Computed values

HSE06 predicts that trigonal Ge2V2Te5 (P-3m1, No. 164) has a maximum site-projected spin moment of 2.125 μ_B.

PBEsol predicts that MgMnOSe (Pm) (+2% biaxial strain in the (010) plane, other dimensions held) has a maximum site-projected spin moment of 4.086 μ_B.

PBE predicts that Ni4MnCu3 (I4/mmm) (+1.5% biaxial strain in the (001) plane, other dimensions held) has a maximum site-projected spin moment of 3.405 μ_B, a total energy per atom referenced to zero strain of 4.974 meV/atom and an average in-plane normal stress (+ tensile, − compressive) of 4.653 GPa.

HSE06 gives Sr2RuNbO6 (P4/mmm) a maximum site-projected spin moment of 0.832 μ_B.

PBE+U gives ZnCr2O4 (Fd-3m) (spins ferromagnetic) a maximum site-projected spin moment of 2.847 μ_B.

rVV10 predicts that triclinic CuH4CoO4 (P-1, No. 2) (under uniaxial strain of -0.8% in the [100] direction) has a maximum site-projected spin moment of 2.553 μ_B, a total energy per atom referenced to zero strain of 0.096 meV/atom and an applied uniaxial stress (σ > 0 for tension) of -0.525 GPa.

LDA gives orthorhombic Cr2Ca2O5 (Pbam, No. 55) (remark: not the ground state) a maximum site-projected spin moment of 2.607 μ_B.

PBE+U predicts that cubic FeYO3 (Pm-3m, No. 221) has a maximum site-projected spin moment of 4.385 μ_B.

r²SCAN gives triclinic Fe2Li6Na8O9 (P1, No. 1) a maximum site-projected spin moment of 3.520 μ_B.

HSE06 predicts that thiospinel V2CuS4 (under an applied pressure of 1.5 GPa) has a maximum site-projected spin moment of 1.568 μ_B.

rev-vdW-DF2 predicts that NbMo2ReS8 (P3m1) (+3% biaxial strain in the (0001) plane) (remark: doubtful) has a maximum site-projected spin moment of 0.197 μ_B.

When FeLiPO4 (olivine, orthorhombic, Pnma) is measured, the ordered moment is 4.09 μB (for Fe, quoted from earlier work). PBE predicts that tetragonal FeLiPO4 (I-4, No. 82) (spin-polarized, FM) has a maximum site-projected spin moment of 3.524 μ_B.

PBE gives tetragonal Zn2EuGe2 (P4/nmm, No. 129) a maximum site-projected spin moment of 6.556 μ_B.

PBEsol gives orthorhombic CoMgF4 (Cmmm, No. 65) a maximum site-projected spin moment of 2.627 μ_B.

Experimentally, Rh2CoO4 (Fd-3m) has an ordered moment of 3.11 μB (for Co, at 4 K, by neutron diffraction, on a powder). PBE predicts that spinel Rh2CoO4 has a maximum site-projected spin moment of 2.530 μ_B.

PBE+U gives tetragonal Fe2CuF6 (P4_2/mnm, No. 136) a maximum site-projected spin moment of 3.810 μ_B.

PBE predicts that K2Mn2O3 (P21/c) has a maximum site-projected spin moment of 4.341 μ_B.

PBE predicts that tetragonal SnMnIn2Te4 (I-42m, No. 121) (biaxially strained by -0.8% in the (001) plane) has a maximum site-projected spin moment of 3.953 μ_B.

PBE+U predicts that orthorhombic FeAg2As2O7 (Imma, No. 74) has a maximum site-projected spin moment of 3.740 μ_B.

PBE+D3(BJ) gives hexagonal ReMo3S4Se4 (P-6m2, No. 187) (+2% biaxial strain parallel to (0001), zero out-of-plane strain) (remark: doubtful) a maximum site-projected spin moment of 0.160 μ_B.

PBE+U gives monoclinic CrNiAgO4 (P2_1/m, No. 11) a maximum site-projected spin moment of 1.790 μ_B.

PBE predicts that LaFe6Co6B6 (R-3m) has a maximum site-projected spin moment of 1.150 μ_B.

PBEsol gives tetragonal NbVO4 (P-4m2, No. 115) a maximum site-projected spin moment of 1.724 μ_B.

PBE predicts that tetragonal HfMnCu2S4 (I-42m, No. 121) (remark: not the ground state) has a maximum site-projected spin moment of 4.263 μ_B.

PBEsol gives orthorhombic CoNd2O4 (Fmmm, No. 69) (remark: not the ground state) a maximum site-projected spin moment of 2.932 μ_B.

PBE+U gives K2NaMnF6 (I4/mmm) a maximum site-projected spin moment of 3.810 μ_B.

In the lab, unstrained MnS (α, Fm-3m) shows an ordered moment of 5 μB (for Mn, 4.2 K). HSE03 gives hexagonal MnS (P6_3/mmc, No. 194) (under uniaxial strain of -2.4% in the [11-20] direction) a maximum site-projected spin moment of 4.255 μ_B.

PBE+U gives rhombohedral Cr11AgO17 (R3m, No. 160) a maximum site-projected spin moment of 3.420 μ_B.

PBEsol gives hexagonal TaCe3O6Cl3 (P6_3/m, No. 176) (biaxially strained by +0.8% in the (0001) plane) a maximum site-projected spin moment of 0.661 μ_B, a total energy per atom referenced to zero strain of 1.033 meV/atom and an average in-plane normal stress (+ tensile, − compressive) of 1.704 GPa.

PBEsol predicts that K2CoI4 (P21/m) (-0.8% biaxial strain in the (001) plane) has a maximum site-projected spin moment of 2.220 μ_B, a total energy per atom referenced to zero strain of 0.240 meV/atom and an average in-plane normal stress (+ tensile, − compressive) of -0.099 GPa.

PBEsol predicts that tetragonal CrPO5 (P4/n, No. 85) (lattice fixed to that of MoPO5) has a maximum site-projected spin moment of 0.987 μ_B.

LDA+U predicts that monoclinic H4MnO2BrCl (Cm, No. 8) has a maximum site-projected spin moment of 4.501 μ_B.